DFT results

Within PBEsol, SnPO3F (space group Cc) is found to have a volume of 17 Å³/atom. When SnPO3F (P21/c) is measured, the volume is 14.88 Å³/atom (diffraction).

Within r2SCAN, Pt7Zn (space group Fm-3m) is found to have a theoretical band gap of 0.0 eV.

B2 YZn (space group Pm-3m) was studied in r2SCAN, where its plasma energy in r2SCAN equals 4.52 eV, its resistivity at 300 K of a square wire 8 nm wide in r2SCAN equals 52.1 μΩ cm, its phonon-limited resistivity at 77 K by Ziman's formula equals 7.16 μΩ cm, its rise of the phonon-limited resistivity with temperature at 300 K in r2SCAN equals 0.35 % per K, its Drude lifetime of the electrons at 300 K in r2SCAN equals 6.2 fs and its ratio of the highest to the lowest resistivity by direction in r2SCAN equals 1.

Within HSE06, AcAlO3 (space group Pm-3m) is found to have a theoretical least direct gap of 5.60 eV, a density of 8.79 g/cm³ and an energy above competing phases of -96 meV/atom.

CsAlO2 (space group Fd-3m) was studied in r2SCAN, where its theoretical least direct gap equals 5.34 eV.

Ga4P3SCl (space group Pmn21) was studied in HSE06 with spin-orbit coupling, where its excess of the least direct gap over the band gap by HSE06 with spin-orbit coupling equals 0.00 eV and its narrowing of HSE06's band gap by spin-orbit coupling equals 0.00 eV.

BaC4O4 (space group I4/mcm) was studied in r2SCAN+rVV10, where its energy of formation equals -1.3 eV/atom.

Within r2SCAN with independent particles and HSE06's gap, rhombohedral SbI3 (space group R-3) is found to have a spread of the onset of absorption between polarisations of 0.00 eV.